Simulation summary

AM05 predicts that Hf3C2N(0 1 0) in Immm, No. 71 (6.8 Å film) has a N(E) within ~0.2 eV of E_F of 0.240 states/eV per atom.
PET-OMAD-S (machine-learned potential) gives the point defect Ga_Mg in face-centered cubic magnesium metal (1 in 27) a substitutional energy of -0.22 eV.
DFT (LDA) gives CsRbZrCl6 in F-43m, No. 216 (remark: doubtful: it includes the strain energy of another functional's geometry) a formation enthalpy of -2.17 eV atom⁻¹.
DFT (PBE) gives the neutral point defect V_Sn (next to 4 S and 2 Se) in a sheet of SnSSe (27-atom cell) a calculated largest energy gap near the Fermi level of 1.353 eV and a calculated occupied-unoccupied gap of 1.353 eV.
PET-OMAD-S (machine-learned potential) predicts that the neutral point defect V_N in tungsten mononitride (WN) in P6_3/mmc, No. 194 (32-atom cell, N-rich) has an E_f of 1.12 eV.
vdW-DF-C09 gives LiCdO2(11-20) in R-3m, No. 166 (8.0 Å film) (remark: doubtful: it includes the strain energy of another functional's geometry) a surface energy σ of 1.34 J/m².
PET-OMat-S (machine-learned potential) gives the neutral point defect V_Al (site 2 of 2) in GaAl2As3 in P3m1, No. 156 (24-atom cell, from the pure elements) an E_f of 3.68 eV.
DFT (LDA) predicts that a 2D sheet of 2H-tantalum(IV) sulfide in P6_3/mmc, No. 194 (3 layers) has a cleaving energy of 0.40 J/m².
DFT (PBEsol) predicts that the (0001) surface of β-Si3N4 in P63/m (5.8 Å film) has a conduction band minimum below the vacuum level of 3.92 eV. In the lab, Si3N4 (amorphous) shows an electron affinity of 2.1 eV.
HSEsol gives a 2D sheet of ZrTiN2Cl2 in P2/m, No. 10 (2 layers) a VBM depth below vacuum of 7.32 eV.
DFT (PBE) predicts that PdPt3Ge2Si2 in Cc has a N(E) within ~0.4 eV of E_F of 0.275 states/eV per atom and a Pd2GeSi–Pt2GeSi mixing energy (Pmn21 endmembers as reference) of -13.14 meV per atom.
vdW-DF-C09 gives the neutral point defect V_Cd in Cd3Zn3TeS2Se3 in P31m, No. 157 (36-atom cell) (remark: doubtful: the moment doesn't fit the electron count, so bands are partly filled on this k-mesh) a calculated largest energy gap near the Fermi level of 0.962 eV and a calculated occupied-unoccupied gap of 0.000 eV.
DFT (PBEsol) gives a neutral Ta vacancy in TaNbN in P31m (27-atom cell, from the pure elements) an E_f of 3.01 eV.
SCAN predicts that the (0 0 1) surface of titania (TiO2) in Pnma, No. 62 (9.0 Å film) has a VBM depth below vacuum of 6.92 eV. Experiment gives TiO2 (P42/mnm) an ionisation energy of 7.36 eV (single crystal, (001) face, photoelectron spectroscopy).
DFT (PBEsol) gives the neutral point defect H_i in GaScN2 in P-4m2, No. 115 (32-atom cell, from the pure elements) (remark: doubtful: it includes the strain energy of another functional's geometry) an E_f of 1.09 eV.
PBE+D3(BJ) gives Si2CGe in R3m a N(E) within ~0.4 eV of E_F of 0.155 states/eV per atom.
DFT (PBEsol) predicts that fcc palladium has an a of 3.873 Å, a crystal density of 12.16 g cm⁻³, a mean distance to the closest neighbouring atom of 2.739 Å and a closest atom–atom distance of 2.739 Å. As measured, it has a = 3.891 Å (fcc) and a density of 12.02 g/cm³ (wrought metal).
DFT (LDA) predicts that In2GaP2As(11-20) in P3m1, No. 156 (4.1 Å film) has a VBM depth below vacuum of 5.50 eV.
PW91 gives C3Si(11-20) in R3m, No. 160 (4.3 Å film) a conduction band minimum below the vacuum level of 4.09 eV.
HSE06@PBE predicts that a 2D sheet of ε-indium(II) selenide (2 layers) has a VBM depth below vacuum of 5.99 eV.
DFT (PBE) predicts that niobium disulphide (NbS2) in P4_2/mnm, No. 136 has a N(E) within ~0.2 eV of E_F of 0.496 states/eV per atom.
MACE-MPA-0 (machine-learned potential) predicts that the neutral point defect V_S in TeSO6 in R-3, No. 148 (32-atom cell, from the pure elements) has an E_f of 9.11 eV.
DFT (PBE) gives Zr substituting for Bi in a sheet of MnBi2Se2Te2 (1 in 8) a workfunction of 4.49 eV.
DFT (PBE) gives Al2AsSb in R3m, No. 160 a cell volume per atom of 26.8 Å3/atom.